GGA-PBEsol predicts that Sc3CuSiSe7 [P63] has a density of 5.308 g/cm³, a ⟨d_NN⟩ of 2.395 Å, a unit cell dimension a of 9.727 Å, a length of lattice vector c of 5.951 Å and a mean distance d_avg of the 9 nearest atoms from the Sc site of 2.930 Å.
r2SCAN+rVV10 gives C9H6CrO3 [P21/m] an average electron effective mass of 2.52 m0.
HISS predicts that Lu₂Cu₂SrPbS₆ [Amm2] (+1.5% strain applied along the [100] axis) (remark: doubtful) has an average electron effective mass of 0.59 m0.
MACE-MPA-0+D3(BJ) (machine-learned potential) gives MgCu2SiS4 [Pmn21] (-0.75% biaxial strain in the (100) plane) an atomic volume of 18.2 Å3/atom. Experimentally, unstrained MgCu2SiS4 (Pmn21) has a volume of 18.83 Å³/atom (293 K, diffraction).
PET-OMAD-S (machine-learned potential) predicts that chalcopyrite CuAlS₂ has an elastic constant C44 of 46.29 GPa, a VRH Poisson's ratio of 0.333, a speed of sound (longitudinal, polycrystalline) of 6.076 km/s, a polycrystalline transverse sound velocity of 3.043 km/s and a θ_D from the mean sound velocity of 387.4 K.
AM05+U predicts that SmFe2C2 [I4/mmm] has a magnetic moment of 1.03 μB/atom.
HSE predicts that MgAuSn₂ [Cmcm] (remark: doubtful: it includes the strain energy of another functional's geometry) has a ΔE_f of -0.13 eV/atom.
DFT-LDA gives Fe2WCSn [P4/mmm] a magnetic moment of 0.71 μB/atom.
GGA-PBEsol gives Ta7Co [Pm-3] (+1.5% biaxial strain in the (001) plane) a computed band-gap energy of 0.00 eV.
WC predicts that CaAuAs [P6̄2m] (remark: doubtful: it includes the strain energy of another functional's geometry) has a total-energy difference E − E_P6̄m2 of -38.87 meV per atom.
r²SCAN predicts that CrH₃ [Pm3̄m] has a mean density of states in a window of roughly ±0.2 eV centred on E_F of 0.163 states/eV per atom, a mean Fermi speed of 5.026 10⁵ m/s, a spin polarization near E_F of -41.22 % and a highest spin magnetic moment among all atomic sites of 2.646 μ_B.
PET-MAD-S 1.6 (machine-learned potential) gives Y₂ScInN₄ [I4̄m2] a lowest ω_opt(Γ) (< 0 if imaginary) of 98.61 cm^-1.
SevenNet-0 (machine-learned potential) predicts that BaMgAg₂Nb₂O₈ [P3̄] has an elastic constant C44 of 18.45 GPa, a VRH Poisson's ratio of 0.414, a speed of sound (longitudinal, polycrystalline) of 4.105 km/s, a polycrystalline transverse sound velocity of 1.571 km/s and a θ_D from the mean sound velocity of 213.3 K.
PET-OMat-S+D3(BJ) (machine-learned potential) gives AgSbS₂ [Pnma] (-0.5% (010) biaxial strain) an atomic volume of 22.6 Å3/atom. In experiments on unstrained AgSbS2 (C2/c), the volume is 23.17 Å³/atom (diffraction).
MS1 predicts that CoNi₄Al₅ [P3m1] (external pressure of 4 GPa) has a mean density of states in a window of roughly ±0.2 eV centred on E_F of 0.530 states/eV per atom, a spin polarization near E_F of -19.90 % and a highest spin magnetic moment among all atomic sites of 1.491 μ_B.
SevenNet-0 (machine-learned potential) gives Zr4FeIr3 [I4/mmm] a lowest ω_opt(Γ) (< 0 if imaginary) of 24.83 cm^-1.
vdW-DF gives In₂Ti₂O₇ [C2/m] a ΔE_f of -2.62 eV/atom.
HSE gives Cs₂CaCu₂S₄ [C2/m] an atomic volume of 26.5 Å3/atom.
GGA-PBEsol gives TiBi2RuO6 [R3] a ΔE_f of -1.61 eV/atom.
EAM (force field) predicts that CoCuAl [P3m1] has an atomic volume of 13.1 Å3/atom.
r²SCAN predicts that Ga₂Al₃O₈ [C2/m] (-1% strain applied along the [100] axis) has a unit cell dimension a of 9.649 Å, a b-axis lattice constant of 5.729 Å, a length of lattice vector c of 4.897 Å, a density of 4.585 g/cm³, a ⟨d_NN⟩ of 1.857 Å and a minimum distance from Al to its nearest neighbors of 1.869 Å.
BLYP predicts that LaIr₂Zn₂ [I4/mmm] (shear strain of +1.8% between the [100] and [001] directions) has a mean density of states in a window of roughly ±0.2 eV centred on E_F of 0.425 states/eV per atom, an E_strained − E_unstrained of 0.450 meV per atom and a shear stress component of 0.365 GPa.
rVV10 gives HfTaSe₃Te [P3m1] (remark: without LO-TO splitting) an ω_max(Γ) of 224 cm^-1.
DFT-LDA predicts that CdZn₃O₄ [P4̄m2] (-2.25% (001) biaxial strain) has an atomic volume of 12.2 Å3/atom.
MACE-MPA-0 (machine-learned potential) gives V₆WPd [Fmmm] an atomic volume of 13.9 Å3/atom.
CHGNet 0.3.0 (machine-learned potential) predicts that hexagonal TaSi₂ (-0.75% (0001) biaxial strain) has an E_strained − E_unstrained of 1.490 meV per atom and an average in-plane normal stress (+ tensile, − compressive) of -2.013 GPa.
HSE predicts that TiFeIrZn [F4̄3m] (moments aligned ↑↑↓↓) has a mean density of states in a window of roughly ±0.4 eV centred on E_F of 0.302 states/eV per atom and a highest spin magnetic moment among all atomic sites of 3.108 μ_B.
PET-OMat-S (machine-learned potential) gives MnAgIn₂Te₄ [I4̄2m] an atomic volume of 35.2 Å3/atom.
DFT-LDA gives Mg₂ZnSnSe₄ [Pmm2] a computed band-gap energy of 0.00 eV.
DFT-LDA predicts that Mg₂AuInS₄ [I4̄2m] (remark: doubtful) has a hole conductivity effective mass (directional harmonic mean) of 0.434 m0.
DFT-LDA predicts that C6H3F3 [C2/c] (at 3 GPa) has an average electron effective mass of 2.80 m0.
SevenNet-0 (machine-learned potential) predicts that ScLi₄Sn [F4̄3m] has an atomic volume of 17.3 Å3/atom.